DFT results

With DFT (LDA), we obtain for the (10-10) surface of Sc2SiTe (R-3m) (5.7 Å film) an electron work function of 3.61 eV.
Calculations on the N_O defect (site 3 of 6) in alpha-CuI2O6 (1 in 24) with DFT-HSE06 (remark: doubtful) yield a computed widest gap in the density of states around EF of 2.542 eV.
Calculations on the neutral V_Si defect (site 2 of 3) in La2Rh3GaSi4 (P-4m2, no. 115) (30-atom cell, from the pure elements) with DFT-HSE06 (remark: doubtful: it includes the strain energy of another functional's geometry) yield an energy of formation of 2.12 eV.
Calculations on the neutral V_In defect (site 4 of 5) in In5Al3PSb7 (Pm, no. 6) (32-atom cell, from the pure elements) with vdW-DF2 (remark: doubtful: it includes the strain energy of another functional's geometry) yield an energy of formation of 1.25 eV.
Calculations on MgRuO4(001) (P21/c, no. 14) (10.0 Å film) with DFT-r2SCAN yield a DOS near EF (about ±0.2 eV) of 0.775 states/eV per atom.
Calculations on Hf2Ni2Au(100) (P4/mbm, no. 127) (10.4 Å film) with DFT-r2SCAN yield a nearest-neighbor distance averaged over all atoms of 2.550 angstrom, a distance between the top and bottom atomic planes of the slab of 8.892 angstrom and a shortest interatomic distance d_min of 2.454 angstrom.
Calculations on the Ni_Au defect in La2Au (Pnma, no. 62) (1 in 8) with r²SCAN+rVV10 yield a substitution energy of 1.26 eV.
With r²SCAN+SOC, we obtain for Y5InGa2 (Fmmm, no. 69) a DOS near EF (about ±0.4 eV) of 0.833 states/eV per atom.
Calculations on BaCaP2 (P-6m2, no. 187) with HSE12 yield a computed band gap of 1.21 eV.
Calculations on a neutral Te vacancy in MgPd7Te2 (I4/mmm) (30-atom cell, from the pure elements) with DFT-r2SCAN yield an energy of formation of 2.54 eV.
With optB88-vdW, we obtain for the Al_Ga defect in Ba2GaBi5 (I4mm, no. 107) (1 in 4) (remark: doubtful: it includes the strain energy of another functional's geometry) a substitution energy of 0.31 eV.
With DFT-PBEsol, we obtain for Y4ZnAl3(110) (P4/mmm, no. 123) (12.4 Å film) a surface energy γ of 1.24 J m⁻².
With DFT (LDA), we obtain for the neutral V_Te defect (site 1 of 2) in Sc6Ge2PTe3 (C2/m, no. 12) (36-atom cell) a DOS near EF (about ±0.4 eV) of 0.387 states/eV per atom.
Calculations on Hg2Zn3SeTe4(11-20) (R3m, no. 160) (8.7 Å film) with PET-MAD-S 1.6 (machine-learned potential) yield a surface energy γ of 0.27 J m⁻².
Calculations on the neutral Ta_i defect in HfTaSSe3 (P3m1, no. 156) (24-atom cell, from the pure elements) with DFT (LDA) (remark: doubtful: it includes the strain energy of another functional's geometry) yield an energy of formation of -0.26 eV.
With DFT-PBEsol, we obtain for the (11-20) surface of Mo3Ru2Ni (P-6m2) (5.4 Å film) a computed band gap of 0.00 eV.
Calculations on Cd substituting for Ga in Sc3RuGa2Al3 (P31m) (1 in 6) with optB88-vdW yield a DOS near EF (about ±0.4 eV) of 0.605 states/eV per atom.
With DFT-HSE06, we obtain for Ba2Ca2Sn2As3P (Cm) a density ρ of 4.697 g/cm^3, a nearest-neighbor distance averaged over all atoms of 2.864 angstrom, a lattice parameter a of 17.77 angstrom, a b of 4.095 angstrom, a c-axis length of 8.241 angstrom and an angle β between the conventional lattice vectors a and c of 90.25 °.
Calculations on Co substituting for Ir (next to 6 Al, 4 Ir, 2 Ru and 2 Ti) in Ti2Ru3Ir3Al4 (Imm2) (1 in 6) with DFT-r2SCAN yield a substitution energy of 1.30 eV.
With r²SCAN+SOC, we obtain for the Ag_Zn defect in ZnSnAsSb (I212121, no. 24) (1 in 10) a computed energy gap between occupied and unoccupied states of 0.000 eV.
With SG4, we obtain for Cs2BaI4(010) (C2/m, no. 12) (12.7 Å film) a computed band gap of 3.21 eV.
When undoped GeI2 (P-3m1) is measured, the band gap is 2.59 eV (optical measurement). Calculations on a neutral Ge vacancy (site 1 of 2) in GeI2 (R-3m) (36-atom cell) with DFT-HSE06 yield a computed widest gap in the density of states around EF of 2.485 eV and a computed energy gap between occupied and unoccupied states of 0.000 eV.
Calculations on Hf substituting for Ti in TiRu3RhAl3 (P4mm) (1 in 4) with DFT-r2SCAN (remark: doubtful) yield a substitution energy of 0.34 eV.
With LAK, we obtain for the neutral V_Ge defect (site 4 of 6) in SnGe11 (P-4m2, no. 115) (24-atom cell) a computed energy gap between occupied and unoccupied states of 0.000 eV.
Calculations on MoSSe (Pmmn, no. 59) with rVV10 yield a V/N of 20.0 Å³ per atom.
With TM, we obtain for the La_Ba defect in Ba2Au4Ga3Sb (C222, no. 21) (1 in 6) a DOS near EF (about ±0.4 eV) of 0.507 states/eV per atom.
With DFT-PBEsol, we obtain for the (010) surface of Sc4FeBi (C2/c) (12.4 Å film) a DOS near EF (about ±0.2 eV) of 1.106 states/eV per atom.
Calculations on TiAl5(100) (Cmmm, no. 65) (7.9 Å film) with PET-OMAD-S (machine-learned potential) yield a surface energy γ of 1.44 J m⁻².
With DFT-PBEsol, we obtain for Pd5AuCu2 (I4/mmm, no. 139) a DOS near EF (about ±0.4 eV) of 0.891 states/eV per atom.
With HISS, we obtain for the Al_Ta defect in hexagonal tantalum diboride (25% Al) a DOS near EF (about ±0.4 eV) of 0.211 states/eV per atom.
Calculations on LiLuTe2(11-20) (P-3m1, no. 164) (6.3 Å film) with DFT-PBEsol yield a surface energy γ of 0.75 J m⁻².
With DFT (LDA), we obtain for Ta2Rh3(010) (Fdd2, no. 43) (9.8 Å film) (remark: doubtful: it includes the strain energy of another functional's geometry) a surface energy γ of 3.34 J m⁻².